Computed values

monoclinic YLuSi2O7 (C2) | DFT-r2SCAN | cell volume per atom: 12.8 Å3/atom
Ni2In3 (P-3m1), +1.5% uniaxial strain along [11-20] | DFT-PBEsol | cell volume per atom: 17.4 Å3/atom [measured: unstrained Ni2In3 (P-3m1): volume 17.65 Å³/atom (diffraction)]
monoclinic TiWCo2Si4 (P2/m) | DFT-PBEsol | cell volume per atom: 12.8 Å3/atom
MgCu2SiSe4 (Pmn21), -0.5% uniaxial strain along [010] | DFT-HSE06 | cell volume per atom: 22.2 Å3/atom [measured: unstrained MgCu2SiSe4 (Pmn21): volume 21.98 Å³/atom (293 K, diffraction)]
orthorhombic phosphorus trifluoride (Ama2), at 2 GPa | MACE-MPA-0+D3(BJ) (machine-learned potential) (remark: doubtful: it relaxed to a cell whose proportions differ from the given one's by over 8%) | cell volume per atom: 16.0 Å3/atom
monoclinic CsK2Cr3Te6 (C2/m), spins alternating (001) planes | DFT-PBEsol | cell volume per atom: 29.2 Å3/atom
Y2C electride (R-3m), -1.5% biaxial strain in the (10-10) plane | BEEF-vdW | cell volume per atom: 22.4 Å3/atom [measured: unstrained Y2C (R-3m): volume 22.71 Å³/atom (diffraction)]
rhombohedral Bi3Se4 (R-3m), -1% uniaxial strain along [0001] | GFN1-xTB (tight binding) (remark: doubtful: it relaxed to a cell whose proportions differ from the given one's by over 8%) | cell volume per atom: 25.7 Å3/atom [measured: unstrained Bi3Se4 (R-3m): volume 29.67 Å³/atom (diffraction)]
cubic La3Cu4Si4 (I-43m) | SevenNet-l3i5 (machine-learned potential) | cell volume per atom: 19.2 Å3/atom
tetragonal Mo2Ni (I4/mcm), -1.6% biaxial strain in the (001) plane | EAM (force field) | cell volume per atom: 13.9 Å3/atom
rhombohedral ordered Cd0.4Hg0.6S (R3m) | BEEF-vdW | cell volume per atom: 27.4 Å3/atom
BiSe2 (Ibam) | DFT-r2SCAN | cell volume per atom: 28.2 Å3/atom
tetragonal Co3Pt (I4/mmm) | MACE-MPA-0 (machine-learned potential) | cell volume per atom: 12.3 Å3/atom
monoclinic ordered LiAlSe0.5Te1.5 (C2) | SevenNet-0 (machine-learned potential) | cell volume per atom: 28.9 Å3/atom
hexagonal Mo2GaC (P-6m2) | DFT-PBEsol | cell volume per atom: 12.8 Å3/atom
Mg3Ni2PdGa3 (P-6) | PET-OMat-S (machine-learned potential) | cell volume per atom: 15.6 Å3/atom
orthorhombic BaTiSb2 (Cmcm) | DFT-PBEsol | cell volume per atom: 29.9 Å3/atom
cubic tungsten (Im-3m), -0.75% uniaxial strain along [111] | WC | cell volume per atom: 15.7 Å3/atom [measured: unstrained W (Im-3m): volume 15.85 Å³/atom (298 K, diffraction)]
monoclinic HfScCu2Si2 (P21/m), -2.4% biaxial strain in the (100) plane | DFT-PBEsol | cell volume per atom: 14.6 Å3/atom
tetragonal Fe6GaGe (P4/mmm), -1.5% biaxial strain in the (001) plane | DFT-PBEsol | cell volume per atom: 11.5 Å3/atom
CaScS2 (R-3m) | mBEEF | cell volume per atom: 20.4 Å3/atom
trigonal NiCu5 (P-3m1) | DFT-PBEsol | cell volume per atom: 11.2 Å3/atom
tetragonal Hf6RuRh (I4/mmm) | MS-PBEl | cell volume per atom: 19.2 Å3/atom
211 MAX phase Zr2AlC | DFT-r2SCAN | cell volume per atom: 17.4 Å3/atom